First-principles data

When LaIF$_{2}$ in R$\bar{3}$m, no. 166 is calculated with HSE06, the calculated minimum direct band gap is 4.74 eV.

We ran r2SCAN on LiBeSb in F$\bar{4}$3m, no. 216 and found that its calculated minimum direct band gap is 2.28 eV.

When RbCuCrF$_{6}$ in I$\bar{4}$m2, no. 119 is calculated with r2SCAN+U, the calculated minimum direct band gap is 1.07 eV.

When Ir$_{2}$SbAsTe$_{2}$ in P2$_{1}$, no. 4 is calculated with HSE06, the calculated minimum direct band gap is 1.65 eV.

We ran HSE06 on IrTeI in P2$_{1}$/c, no. 14 and found that its calculated minimum direct band gap is 1.10 eV.

We ran HSE06 on Rb$_{2}$Cu$_{2}$TiSe$_{4}$ in P222, no. 16 and found that its calculated minimum direct band gap is 2.34 eV.

We ran r2SCAN+rVV10 on PuOF$_{2}$ in Cmc2$_{1}$, no. 36 and found that its calculated minimum direct band gap is 1.49 eV.

When BiVO$_{3}$ in P2$_{1}$/c, no. 14 is calculated with r2SCAN+U, the calculated minimum direct band gap is 1.30 eV.

We ran HSE06 on K2CuMnCl6 in Pbam and found that its calculated minimum direct band gap is 0.37 eV.

When Na$_{2}$SrP$_{4}$O$_{12}$ in I$\bar{4}$, no. 82 is calculated with HSE06, the calculated minimum direct band gap is 7.36 eV.

When MgGeN$_{2}$ in I$\bar{4}$2d, no. 122 is calculated with r2SCANh, the calculated minimum direct band gap is 3.97 eV, the mass per unit volume is 4.46 g/cm3 and the energy relative to competing phases is 28 meV per atom. Measurements on MgGeN2 (Pna21) find a band gap of 4.28 eV (film, optical transmittance) and a density of 4.41 g/cm³ (X-ray density, X-ray powder diffraction).

When CuGaBr4 in P-42c is calculated with HSEsol, the calculated minimum direct band gap is 3.38 eV, the mass per unit volume is 4.32 g/cm3 and the energy relative to competing phases is -42 meV per atom.